First-principles data

Calculations on palladium substituting for platinum (Pd_{Pt}) (site 1 of 3) in Pt4 Zr3 (space group #148) (1-in-16 replacement) with r²SCAN yield a substitution energy E_sub of 0.6 eV.
With GGA-PBEsol, we obtain for tantalum substituting for niobium (Ta_{Nb}) (next to 1 In, 12 Mn and 3 Nb) in In1 Mn8 Nb3 (space group #156) (1-in-9 replacement) a substitution energy E_sub of -0.2 eV.
With GGA-PBEsol, we obtain for the (001) surface of YS2 (space group P21/c) (3.9 Å film) a surface energy γ of 0.5 J m-2.
Calculations on Ag6 Ca3 Si2 Sn4 (space group #12) with r²SCAN yield a calculated density of 6.329 g/cm³, a mean nearest-neighbor separation of 2.741 angstrom, a lattice constant a of 11.27 angstrom, a unit-cell parameter b of 6.368 angstrom, a unit cell dimension c of 11.01 angstrom and a cell angle beta (conventional cell) of 120.5 degrees.
With r²SCAN, we obtain for Fe substituting for Ru in RuAl6 (space group Cmcm) (1 in 4) a N(E) within ~0.4 eV of EF of 0.271 states/eV per atom.
Calculations on Ga substituting for B (site 2 of 2) in AlB2P3 (space group P63mc) (1 in 16) with DD-r²SCANH yield a computed widest band gap in the vicinity of the Fermi level of 1.044 eV and a computed energy of the lowest unoccupied state relative to the highest occupied state of 1.044 eV.
With HISS, we obtain for a (100)-oriented Ba1 O3 Pd1 surface (space group #12) (19.5 Å thick film) a computed Eg^dir of 4.196 eV.
Calculations on neutral interstitial niobium (Nbᵢ) in Cl6 Nb1 Rb2 (space group #225) (36-atom supercell, elemental reference states) with GGA-PBEsol yield a formation energy E_f of 2.4 eV.
Calculations on ordered Mg₀.₄Cd₀.₆Te (space group #160) with r²SCAN yield a volume per atom of 35 Å³/atom.
With WC, we obtain for a neutral hydrogen interstitial defect (Hᵢ) in Cr2 Si3 Ti3 (space group #193) (32-atom supercell, elemental reference states) (remark: doubtful: it includes the strain energy of another functional's geometry) a formation energy E_f of -0.7 eV.
Calculations on a (101)-oriented Nb1 Ru3 Ti2 surface (space group #123) (8.7 Å thick film) with r²SCAN yield a N(E) within ~0.2 eV of EF of 0.645 states/eV per atom.
With r²SCAN+D4, we obtain for a neutral vacant oxygen site (Va_{O}) (next to 3 Al and 1 Cu) in Al4 Cu1 In1 O8 (space group #216) (28-atom supercell, elemental reference states) a formation energy E_f of 5.4 eV.
Calculations on a neutral vacant indium site (Va_{In}) (site 1 of 7) in As4 In7 P1 Sb2 (space group #160) (42-atom supercell) with r²SCAN (remark: doubtful: the moment doesn't fit the electron count, so bands are partly filled on this k-mesh) yield a net spin magnetization integrated over the cell of 1.669 Bohr magnetons and a maximum local spin moment of 0.343 Bohr magnetons.
Calculations on a neutral arsenic antisite on the phosphorus site (As_{P}) (site 1 of 2) in As1 Nb1 P1 Ta1 (space group #1) (24-atom supercell, elemental reference states) with PET-OMat-S (machine-learned potential) yield a formation energy E_f of 0.8 eV.
Calculations on Ta₆Co₇ μ phase with r²SCAN yield a lattice constant a of 4.825 angstrom, a unit cell dimension c of 25.94 angstrom, a calculated density of 14.27 g/cm³, a mean nearest-neighbor separation of 2.500 angstrom and a minimum nearest-neighbour distance of 2.383 angstrom.
With HSE, we obtain for Ni₃B (trinickel boride) (space group #63) a computed band-gap energy of 0.0 eV. Experimentally, Ni3B (Pnma) has a band gap of 0 eV (a metal, no gap).
Calculations on a neutral selenium antisite on the tellurium site (Se_{Te}) in S2 Se1 Te1 Zn4 (space group #25) (32-atom supercell, elemental reference states) with revTPSS (remark: doubtful: it includes the strain energy of another functional's geometry) yield a formation energy E_f of -0.7 eV.
With RPA@r²SCAN, we obtain for WSi3O8 (space group C222) (remark: doubtful: it includes the strain energy of another functional's geometry) a formation energy per atom of -2.4 eV per atom.
With r²SCAN, we obtain for Al5 Au1 Pt1 Sr1 (space group #44) a computed band-gap energy of 0.0 eV.
Calculations on CdTe (cadmium telluride) (space group #62) with LDA (remark: doubtful: it includes the strain energy of another functional's geometry) yield a formation energy per atom of -0.2 eV per atom. Measurements on CdTe (zincblende, F-43m) find a formation enthalpy of -22.1 kcal/mol.
With HSE, we obtain for a neutral vacant phosphorus site (Va_{P}) in Ni4 P2 Yb1 (space group #136) (28-atom supercell) a N(E) within ~0.4 eV of EF of 0.497 states/eV per atom.
Calculations on Sc substituting for Mg in Ca2MgCu4 (space group I4/mcm) (1 in 4) with HSE yield a substitution energy E_sub of 0.0 eV.
Calculations on RaF2 (space group Fm-3m) with r²SCAN yield a volume per atom of 22 Å³/atom. Experiment gives RaF2 (Fm-3m) a volume of 21.52 Å³/atom (diffraction).
With HSE, we obtain for a (010)-oriented ordered Cs₀.₅K₀.₅C surface (space group #62) (5.9 Å thick film) a surface energy γ of 0.2 J m-2.